Calculated properties

## WZ AlAs
r²SCAN+rVV10 results
calculated bandgap energy: 2.09 eV
expt.: AlAs (zinc blende, F-43m): band gap = 2.2 eV (300 K)

## monoclinic SnAlInO4 (space group P21/c)
r²SCAN+rVV10 results
calculated minimum direct energy gap: 2.92 eV

## chalcopyrite-type ZnGeP2
r2SCAN results
ΔEf: -0.29 eV atom⁻¹
expt.: formation enthalpy = -96.7 kJ/mol, or -0.251 eV/atom

## rhombohedral PdMn3F8 (space group R-3)
r²SCAN+U results
bulk modulus K: 109 GPa

## monoclinic TiNiTe4 (space group P2/m)
r²SCAN+rVV10 results
D_calc: 7.00 g/cm³
decomposition energy (negative if stable): 110 meV atom⁻¹
E_coh: 3.74 eV atom⁻¹
total density of states (TDOS) at EF: 0.44 per eV per atom

## triclinic TiYF6 (space group P-1)
r²SCAN+U results
D_calc: 3.01 g/cm³
decomposition energy (negative if stable): 56 meV atom⁻¹

## SnV3O8 (space group P1)
HSE06 fit to orders, Monte Carlo results
Curie temperature TC from exchange parameters fitted to HSE06 energies of magnetic configurations: 64 K

## Fe3O4F (space group Cmcm)
HSE06 results
calculated minimum direct energy gap: 3.38 eV

## monoclinic Ta2CoO7 (space group C2/c)
r²SCAN+U+rVV10 results
maximum on-site magnetic moment: 2.14 μ_B
magnetization: 0.00 T
energy gain of the FM state over the most stable alternative spin configuration: -7 meV per magnetic atom

## V4O5 (space group I4/m)
r2SCAN results
ΔEf: -2.50 eV atom⁻¹

## cubic FeLa2S4 (space group Fd-3m)
r²SCAN+rVV10 results
D_calc: 4.12 g/cm³
decomposition energy (negative if stable): 244 meV atom⁻¹
E_coh: 5.39 eV atom⁻¹
expt.: FeLa2S4 (monoclinic superstructure): density = 4.98 g/cm³ (X-ray density, X-ray diffraction)

## rhombohedral HfMn3SrN5 (space group R3m)
r2SCAN results
D_calc: 7.41 g/cm³
decomposition energy (negative if stable): 144 meV atom⁻¹
E_coh: 5.04 eV atom⁻¹
total density of states (TDOS) at EF: 0.14 per eV per atom

## rhombohedral Y5C (space group R-3m)
r2SCAN results
D_calc: 4.45 g/cm³
decomposition energy (negative if stable): 3 meV atom⁻¹
E_coh: 4.91 eV atom⁻¹
total density of states (TDOS) at EF: 0.61 per eV per atom

## cubic FeNa3N2 (space group Ia-3)
r2SCAN results
D_calc: 3.34 g/cm³
decomposition energy (negative if stable): 173 meV atom⁻¹
E_coh: 2.88 eV atom⁻¹

## Ba2MgO3 (space group C2/c)
r2SCAN results
volume: 17.7 Å3/atom

## brownmillerite Fe2Sr2O5 (space group Pbcm)
r²SCAN+U results
volume: 13.6 Å3/atom
expt.: Fe2Sr2O5 (Ima2): volume = 13.57 Å³/atom (diffraction)

## Li2NiRh5B2 (space group P4/mbm)
r2SCAN results
remark: the magnetic order is undecided
maximum on-site magnetic moment: 0.92 μ_B
magnetization: 0.00 T
absolute spin polarisation at the Fermi level: 0.00 %
energy gain of the FM state over the most stable alternative spin configuration: 0.0 meV per magnetic atom

## triclinic MoRuPdO6 (space group P1)
r2SCAN results
ΔEf: -1.38 eV atom⁻¹

## SrLuAuTe3 (space group Cmcm)
r²SCAN+rVV10 results
ΔEf: -1.31 eV atom⁻¹

## tetragonal MoAc2O6 (space group I41/acd)
r2SCAN results
D_calc: 7.28 g/cm³
decomposition energy (negative if stable): -98 meV atom⁻¹
E_coh: 6.47 eV atom⁻¹

## orthorhombic AlMnSi2 (space group Pmma)
r2SCAN results
volume: 14.2 Å3/atom

## monoclinic MnNiBi2O6 (space group C2/c)
r²SCAN+U results
bulk modulus K: 137 GPa

## trigonal Mn4V3C5(01-11) surface (space group P-3m1)
r2SCAN results
surface energy σ: 1.95 J/m2

## tetragonal Ti4Sc3N8 (space group I4/mmm)
r2SCAN results
magnetic moment per atom: 0.00 μB per atom